First-principles data

Q: What does DFT (r2SCAN) give for Mn3 Pb1 (P63/mmc)?
A: The volume per atom is 18.2 Å³/atom.

Task: estimate the SCAN result for Ag1 Cu2 (Fd-3m) (in the unit cell of Cu2In).
Answer: electronic DOS in a window of about ±0.2 eV centered on the Fermi energy 0.312 states/eV per atom

Task: estimate the DFT (PBEsol) result for Mo1 V1 (Pm-3m).
Answer: volume per atom 14.0 Å³/atom

Q: What does DFT (r2SCAN) give for Rb2CaMgSb2 (P-4m2) (remark: without LO-TO splitting)?
A: The highest phonon wavenumber at q = 0 (without LO–TO splitting) is 221 cm⁻¹.

Q: What does hybrid DFT (HSE06) give for ordered Mg0.25Zn0.75O (Cmmm) (uniaxially strained by -1.2% along [100])?
A: The calculated E_gap is 3.19 eV.
As measured, Mg0.25Zn0.75O (alloy, P63mc) has a band gap of 3.83 eV (film, optical absorption).

Q: What does DFT (r2SCAN) give for As1 Nb2 P2 Ta1 (Imm2)?
A: The ΔEf is -0.96 eV per atom.

Q: What does vdW-DF3-opt1 give for Ba4 Ca1 Sb4 Sc3 (I-42m)?
A: The mixing energy relative to BaCaSb and BaScSb in the P4/nmm structure is 27.13 meV atom⁻¹.

Task: estimate the SevenNet-l3i5 (machine-learned potential) result for V4 W1 Zr1 (F-43m) (at 9 GPa).
Answer: volume per atom 14.8 Å³/atom